Simulation summary

formula, symmetry, case, measured, theory, remark, result
MgZnS2, Pmc21, -, -, evGW0@r²SCAN, -, calculated direct band gap 4.632 eV
MgSnF6, Fm-3m, at 4 GPa, -, TASK, -, calculated direct band gap 8.280 eV
Ba2CdB2O6, C2/m, +1% uniaxial strain along [010], -, r2SCAN meta-GGA, -, calculated direct band gap 3.983 eV
LiLuNiSn, F-43m, -1% biaxial strain in the (001) plane, -, HSE06 hybrid DFT, -, calculated direct band gap 1.087 eV; E(ε) − E(0) 1.901 meV atom⁻¹; average in-plane stress (tensile positive) -1.858 GPa
InTe, R3m, -, "InTe (tetragonal TlSe-type, I4/mcm): band gap 0.4 eV (77 K, scanning tunnelling spectroscopy)", rev-vdW-DF2, doubtful: the gap is so narrow that the bands may be crossed or inverted, calculated direct band gap 0.118 eV
Ba2SrAs2, P-3m1, +0.75% biaxial strain in the (0001) plane, -, mBJ, -, calculated direct band gap 1.341 eV
Ag3AsS2Te2, C2, -, -, DFT-LDA, -, calculated direct band gap 0.251 eV
half-Heusler TaCoSn, F-43m, -, -, DD-RSH-CAM, -, calculated direct band gap 1.339 eV